Simulation summary

scandium indium nitride ScInN2 [#166], +1% biaxial strain in the (11-20) plane
functional: PBEsol
cell length a: 3.269 Å
lattice parameter c: 15.71 Å
crystallographic density Dx: 6.488 g/cc
average nearest-neighbor distance: 2.266 Å
shortest Sc–neighbor distance in the first coordination shell: 2.246 Å
first-shell Sc bond distance (max.): 2.263 Å

Mn2FePd [P4/mmm], on the lattice of Mn2FeNi
functional: PBE
density of states at the Fermi level: 1.014 states/eV per atom
mean magnitude of the group velocity on the Fermi surface: 2.709 10⁵ m/s
electron spin polarization in an energy window around EF: 18.27 %
maximum spin magnetic moment on a single atom: 2.777 μB

Pb2Si3C5 [R3m]
functional: PET-OMAD-S (machine-learned potential)
minimum optical phonon frequency ω_min at the Γ point (imaginary modes negative): 43.09 cm⁻¹

FeSn3O2F10 [C2/m]
functional: PBE+U
net magnetic moment μ: 0.29 μ_B/atom

BaTiO3 [I4/m], +1% biaxial strain in the (001) plane
functional: r2SCAN
mh* (harmonic average over directions): 2.360 mₑ
strain energy per atom: 0.822 meV per atom
average in-plane stress (tensile positive): 1.113 GPa

Si2N2O [Cmc21], +2.4% uniaxial strain along [010]
functional: PET-OMat-S (machine-learned potential)
volume per atom: 12.3 Å^3/atom
experiment: unstrained Si2N2O (Cmc21): volume 11.81 Å³/atom (diffraction)

cesium scandium thallium chloride Cs2ScTlCl6 [#225], +1.6% biaxial strain in the (001) plane, other dimensions held
functional: LDA
mh* (harmonic average over directions): 0.620 mₑ
strain energy per atom: 3.411 meV per atom
average in-plane stress (tensile positive): 1.050 GPa

fluorite-type Al2Cu [Fm-3m], -3% biaxial strain in the (001) plane
functional: PET-OMAD-S (machine-learned potential)
remark: without LO-TO splitting
maximum zone-center phonon frequency (no LO-TO splitting): 326 cm⁻¹

rutile (titanium(IV) oxide), -0.5% biaxial strain in the (001) plane
functional: Buckingham (force field)
volume per atom: 10.1 Å^3/atom
experiment: unstrained TiO2 (P42/mnm): volume 10.41 Å³/atom (diffraction)

TiTaCo3Al3 intermetallic [#115]
functional: PBEsol
net magnetic moment μ: 0.04 μ_B/atom

Ca3Mg2Ni13 intermetallic [#166]
functional: PBE
cell length a: 4.924 Å
lattice parameter c: 36.11 Å
experiment: a = 4.978, c = 36.18 Å (X-ray diffraction)

Al4Se3Te3 [#10], +1% biaxial strain in the (001) plane
functional: PBE+D3(BJ)
volume per atom: 24.4 Å^3/atom

lanthanum scandium gallium nitride LaScGaN3 [#107]
functional: PET-OMAD-S (machine-learned potential)
formation energy per atom: -0.99 eV/atom

Ga6N5P [#8], +3% uniaxial strain along [010]
functional: PBEsol
volume per atom: 12.8 Å^3/atom

magnesium mercury bromide MgHgBr4 [#115]
functional: HSE06@PBE
calculated minimum vertical band gap: 3.104 eV

WSTe [#6]
functional: MACE-MPA-0+D3(BJ) (machine-learned potential)
energy relative to the R3m ordering with 40% unlike pairs: 0.189 meV per atom

FeCo4 intermetallic [#139], -1% uniaxial strain along [100]
functional: PBEsol
net magnetic moment μ: 1.76 μ_B/atom
experiment: unstrained Fe0.2Co0.8 (alloy): saturation moment per atom 1.95 μB

Pt2Mo-type VNi2 [Immm], -3% uniaxial strain along [010], other dimensions held
functional: PBEsol
density of states within about 0.2 eV of the Fermi energy: 0.818 states/eV per atom
mean magnitude of the group velocity on the Fermi surface: 3.506 10⁵ m/s
strain energy per atom: 11.01 meV per atom
tension-positive uniaxial stress: -10.41 GPa

LaAl3C3 [P63/mmc]
functional: rev-vdW-DF2
calculated band gap: 0.00 eV

BaCrSb2 [I4/mmm], at 6 GPa
functional: LAK
density of states within about 0.2 eV of the Fermi energy: 0.594 states/eV per atom
maximum spin magnetic moment on a single atom: 3.592 μB

GaCdInO4 [R3m]
functional: r2SCAN
electron band mass: 0.20 mₑ

Sn2VSe6, sheet, +0.75% biaxial strain in its plane
functional: PBE
net magnetic moment μ: 0.10 μ_B/atom

InAuPdSn [P3m1]
functional: PBE
density of states within about 0.2 eV of the Fermi energy: 0.523 states/eV per atom
mean magnitude of the group velocity on the Fermi surface: 7.657 10⁵ m/s

indium gallium aluminum phosphide InGaAlP3 [#8]
functional: PBE
cell length a: 13.25 Å
lattice constant b: 3.990 Å
lattice parameter c: 5.660 Å
crystallographic density Dx: 3.737 g/cc
average nearest-neighbor distance: 2.409 Å
angle between the a and c axes of the conventional cell: 115.3 deg

CoPd2Si6 [Immm], on the lattice of CoNi2Si6
functional: LAK
density of states at the Fermi level: 0.125 states/eV per atom

tungsten zirconium selenide WZrSe4 [#156]
functional: rSCAN
density of states within about 0.2 eV of the Fermi energy: 0.315 states/eV per atom

In2PI [R3m]
functional: PBE+D3
calculated band gap: 0.89 eV

novgorodovaite (CaCH2O3Cl), -2% biaxial strain in the (001) plane
functional: PBEsol
first-shell O bond distance (max.): 1.261 Å
strain along the (001) plane normal: 1.908 %

Li3Ag3Sn2 intermetallic [#160], +1% uniaxial strain along [1-100]
functional: PBE
volume per atom: 18.2 Å^3/atom

zinc blende cadmium(II) sulfide, -3% biaxial strain in the (001) plane, other dimensions held
functional: PBEsol
calculated band gap: 1.08 eV
experiment: unstrained CdS (sphalerite, F-43m): band gap 2.42 eV (298 K)

β-trigermanium tetranitride
functional: PBE0@PBE
calculated minimum vertical band gap: 4.456 eV

gallium aluminum nitride Ga2AlN3 [#156]
functional: PBE0@PBE
calculated minimum vertical band gap: 4.072 eV
experiment: Ga2AlN3 (alloy, P63mc): band gap 4.09 eV (film, photoluminescence peak)